First-principles data

Sr2ZrNi3Sb4 in P-4m2 by AM05 => cell volume per atom 21.9 A^3/atom
rhombohedral PtZr3S6Se2 in No. 166, ε_[0001] = -1.6%, uniaxial by DFT-HSE06 => cell volume per atom 23.1 A^3/atom
orthorhombic Rh3Ni5 in No. 65 by DFT-r2SCAN => cell volume per atom 12.0 A^3/atom
orthorhombic In3AlP4 in No. 65 by DFT-r2SCAN => cell volume per atom 19.6 A^3/atom
LaCoSn6 in P4/mmm, at 1 GPa by DFT-r2SCAN => cell volume per atom 25.9 A^3/atom
trigonal GeS2 in No. 152 by rev-vdW-DF2 => cell volume per atom 22.8 A^3/atom [experiment: GeS2 (I-42d): volume = 22.88 Å³/atom (diffraction)]
tetragonal CuSnBi2 in No. 122 by DFT-PBEsol => cell volume per atom 31.9 A^3/atom
Na3PO4 in Pnma by MACE-MPA-0 (machine-learned potential) => cell volume per atom 14.2 A^3/atom